Simulation summary

hexagonal Sc₃Zr in #194 was studied in DFT-PBEsol, where its volume per atom equals 23 A^3/atom.

tetragonal GaNbRu₂ in #139 was studied in DFT-r2SCAN, where its volume per atom equals 15 A^3/atom.

Within r2SCAN+rVV10, Tl2BaI4 in I4/mmm is found to have a volume per atom of 41 A^3/atom.

Experimentally, CdP4 (P21/c) has a volume of 20.67 Å³/atom (diffraction). CdP4 in P21/c was studied in DFT-r2SCAN, where its volume per atom equals 21 A^3/atom.

Within r2SCAN+rVV10, ZnGe2As2S2 in P-3m1 is found to have a volume per atom of 22 A^3/atom.

Within DFT-r2SCAN, hexagonal Lu₅Pt₃ in #193 is found to have a volume per atom of 22 A^3/atom.

triclinic AlBr₆Hg₂Na in #1 was studied in r2SCAN+rVV10, where its volume per atom equals 32 A^3/atom.

Within DFT-r2SCAN, cubic Al₁₆Ni₇Sc₆ in #225 is found to have a volume per atom of 15 A^3/atom.

tetragonal Ca₂HgSr₂ in #139 was studied in DFT-r2SCAN, where its volume per atom equals 41 A^3/atom.

Within DFT-r2SCAN, Mg3In2P4 in P-3m1 is found to have a volume per atom of 23 A^3/atom.

Within DFT-r2SCAN, monoclinic zirconium trisulfide in #11 is found to have a volume per atom of 22 A^3/atom.

Within DFT-r2SCAN, orthorhombic B₂UW in #62 is found to have a volume per atom of 13 A^3/atom.

Within DFT-r2SCAN, tetragonal H₃PdPtSr in #107 is found to have a volume per atom of 12 A^3/atom.

Within DFT-r2SCAN, LiLaF4 in I41/a is found to have a volume per atom of 14 A^3/atom.

Within DFT-r2SCAN, rhombohedral Be₇LiOs₂Si₂ in #160 is found to have a volume per atom of 9 A^3/atom.

Within r2SCAN+rVV10, rhombohedral Ga₂Se₄Zr in #160 is found to have a volume per atom of 25 A^3/atom.

CuZr2S4 in Fd-3m was studied in DFT-r2SCAN, where its volume per atom equals 20 A^3/atom.

Within r2SCAN+D4, trigonal I₂La₂Te in #164 is found to have a volume per atom of 39 A^3/atom.

As measured, AlO(OH) (Pmn21) has a volume of 7.05 Å³/atom (diffraction). Within DFT-r2SCAN, δ-aluminum oxyhydroxide in #31 is found to have a volume per atom of 7 A^3/atom.

When AgTaO3 (R3c) is measured, the volume is 12.10 Å³/atom (diffraction). Within r2SCAN+rVV10, AgTaO3 in Pm-3m is found to have a volume per atom of 12 A^3/atom.

In the lab, HI (C2/c) shows a volume of 28.91 Å³/atom (diffraction). Within r2SCAN+rVV10, HI in P42/n is found to have a volume per atom of 28 A^3/atom.

Within DFT-HSE06, orthorhombic BeTe₃Zn₂ in #44 is found to have a volume per atom of 27 A^3/atom.

Within DFT-r2SCAN, rhombohedral LiPS₂Tm₂ in #160 is found to have a volume per atom of 22 A^3/atom.

Within r2SCAN+rVV10, MgAl2P2 in P63/mmc is found to have a volume per atom of 19 A^3/atom.